{"compound": "Ta₄B₂₇", "space_group": "#164", "system": "spin polarisation off", "method": "r²SCAN", "formation energy from the elements [eV per atom]": -0.21}
{"compound": "FeGeF₇", "space_group": "#74", "method": "r²SCAN+U+rVV10", "max. atomic moment [Bohr magnetons]": 4.09, "μ0M [T]": 0.00, "energy gain of the FM state over the most stable alternative spin configuration [meV per magnetic atom]": -44}
{"compound": "Nb₃C", "space_group": "#12", "method": "r²SCAN", "volume per atom [Å³/atom]": 15.1}
{"compound": "BiSc₂AlTe₅", "space_group": "#156", "method": "r²SCAN+rVV10", "volume per atom [Å³/atom]": 31.4}
{"compound": "Cs2NiFeO4", "space_group": "P-1", "method": "r²SCAN+U", "volume per atom [Å³/atom]": 18.3}
{"compound": "Mn₃FeGe₃", "space_group": "#6", "method": "r²SCAN", "net spin moment [μ_B/atom]": 1.69}
{"compound": "Rh₂CdZn", "space_group": "#225", "method": "r²SCAN", "shear modulus μ [GPa]": 56, "Young's modulus [GPa]": 152}
{"compound": "rutile MoO₂(110) surface", "space_group": "#136", "method": "r²SCAN", "surface formation energy [J/m²]": 0.92}
{"compound": "InNbTe₃", "space_group": "#62", "method": "r²SCAN+rVV10", "net spin moment [μ_B/atom]": 0.00}
{"compound": "Os₃IrB₄", "space_group": "#187", "method": "r²SCAN", "theoretical density [g/cc]": 16.10, "energy above the convex hull of competing phases [meV per atom]": 20, "cohesion energy [eV per atom]": 7.28, "Fermi-level density of states [per eV per atom]": 0.24}
{"compound": "K₂SrRu₂O₇", "space_group": "#139", "method": "HSE", "calculated band gap [eV]": 1.87}
{"compound": "CsFeSe₂", "space_group": "#71", "method": "r²SCAN", "calculated direct gap Eg^dir [eV]": 1.45}
{"compound": "La₄Tc₃O₁₂(0001) surface", "space_group": "#148", "method": "r²SCAN", "ionization potential (IP) [eV]": 3.71}
{"compound": "NbWCo2", "space_group": "Pbcm", "method": "r²SCAN", "volume per atom [Å³/atom]": 14.1}
{"compound": "TbZrVO₆", "space_group": "#14", "method": "r²SCAN", "volume per atom [Å³/atom]": 12.2}
{"compound": "La₃YO₆", "space_group": "#12", "method": "r²SCAN", "calculated band gap [eV]": 3.98}
{"compound": "La₂MoO₆", "space_group": "#148", "method": "r²SCAN", "net spin moment [μ_B/atom]": 0.00}
{"compound": "BeGe2P2", "space_group": "P-4", "method": "r²SCAN+rVV10", "formation energy from the elements [eV per atom]": -0.25}
{"compound": "NiTeSe₅", "space_group": "#1", "method": "r²SCAN+rVV10", "volume per atom [Å³/atom]": 25.0}
{"compound": "LaHfSbO₆", "space_group": "#13", "method": "r²SCAN+rVV10", "calculated band gap [eV]": 4.11}
{"compound": "K₅Ag₈ScF₃₂", "space_group": "#89", "method": "r²SCAN", "theoretical density [g/cc]": 3.94, "energy above the convex hull of competing phases [meV per atom]": 14, "cohesion energy [eV per atom]": 3.21}
{"compound": "K₂TiO₂S", "space_group": "#63", "system": "temperature: 300", "method": "r²SCAN+rVV10", "maximum directional lattice thermal conductivity at 300 K from the Boltzmann transport equation with r2SCAN [W/(m·K)]": 6.41, "isotopically pure average lattice thermal conductivity at 300 K (r2SCAN, BTE) [W/(m·K)]": 2.72, "4ph scattering rate Γ_4ph normalised by the total rate for heat-carrying modes at 300 K (BTE with r2SCAN force constants) [%]": 28.0, "phonon mean free path at which the normalized cumulative κL reaches 0.5 (BTE with r2SCAN, T = 300 K) [nm]": 4.2, "a-axis lattice thermal conductivity at 300 K (r2SCAN, phonon BTE) [W/(m·K)]": 0.89, "lattice thermal cond. κ_latt ∥ b (T = 300 K, r2SCAN, Boltzmann eq.) [W/(m·K)]": 0.77}
{"compound": "Ge₃As₂Se₃", "space_group": "#123", "method": "r²SCAN+rVV10", "formation energy from the elements [eV per atom]": 0.03}
{"compound": "La4O5", "space_group": "R-3m", "method": "r²SCAN", "theoretical density [g/cc]": 6.93, "energy above the convex hull of competing phases [meV per atom]": 54, "cohesion energy [eV per atom]": 6.68, "Fermi-level density of states [per eV per atom]": 0.17}
{"compound": "CoPdBe", "space_group": "#107", "method": "r²SCAN", "theoretical density [g/cc]": 8.59, "cohesion energy [eV per atom]": 4.41, "Fermi-level density of states [per eV per atom]": 0.31}
{"compound": "SrMn₂GaAsO₃", "space_group": "#107", "method": "r²SCAN", "formation energy from the elements [eV per atom]": -1.74}
{"compound": "CaI₂", "space_group": "#136", "experimental value": "CaI2 (P-3m1): formation enthalpy -536.8 kJ/mol (298.15 K)", "method": "r²SCAN", "formation energy from the elements [eV per atom]": -1.83}
{"compound": "Y3B", "space_group": "P6322", "method": "r²SCAN", "volume per atom [Å³/atom]": 27.3}
{"compound": "Ca₂SiO₄", "space_group": "#123", "experimental value": "Ca2SiO4 (P21/c): bulk modulus 103 GPa (powder)", "method": "r²SCAN", "bulk modulus [GPa]": 178}
{"compound": "alpha-CaAlF₅", "method": "r²SCAN", "theoretical density [g/cc]": 2.94, "energy above the convex hull of competing phases [meV per atom]": 5, "cohesion energy [eV per atom]": 5.46}
{"compound": "CsSb", "space_group": "#19", "experimental value": "band gap 0.8 eV", "method": "HSE", "calculated band gap [eV]": 1.12}
{"compound": "NiInGe", "space_group": "#127", "method": "r²SCAN", "calculated band gap [eV]": 0.00}